DFT results

ZrTaWN3 (space group P3m1), at 10 GPa; LAK; density of states within about 0.2 eV of the Fermi energy: 0.409 states/eV per atom
NaCd13 (space group Fm-3c); PET-OMat-S (machine-learned potential); E_f: -0.02 eV per atom
cubic gallium(III) antimonide (space group F-43m), same cell size and shape as InSb; PET-MAD-S 1.6 (machine-learned potential); shear modulus (VRH average): 25.30 GPa; Hill Young's modulus E_H: 56.25 GPa; elastic stiffness c11: 51.14 GPa; elastic stiffness c12: 10.63 GPa; elastic stiffness c44: 29.37 GPa; Poisson's ratio (Hill): 0.112; vs measured: unstrained GaSb (cubic, F-43m): Young's modulus 76 GPa (298 K); unstrained GaSb (phase not stated): shear modulus 34.2 GPa (isotropic average); unstrained GaSb (sphalerite, F-43m): Poisson's ratio 0.3
tetragonal Pt5InAs (space group P4/mmm); r2SCAN meta-GGA (remark: doubtful: it includes the strain energy of another functional's geometry); E_f: -0.40 eV per atom
tetragonal ordered Sr0.5Ba0.5TiO3 (space group P4/mmm); r2SCAN meta-GGA; calculated lowest direct bandgap: 2.476 eV; vs measured: Sr0.5Ba0.5TiO3 (alloy, Pm-3m): smallest direct gap 3.96 eV (film, optical transmittance)
WMo3N2 (space group Cm), -3% biaxial strain in the (001) plane; r2SCAN meta-GGA (remark: doubtful); strain energy: 25.22 meV atom⁻¹
orthorhombic CdZnGeO4 (space group Imma); r²SCAN0; calculated lowest direct bandgap: 3.768 eV
WMoReS6, 2D form, uniaxial strain ε_yy = -1.2%, y in-plane and ⊥ shortest lattice vector; DFT (PBEsol); vacuum work function: 4.13 eV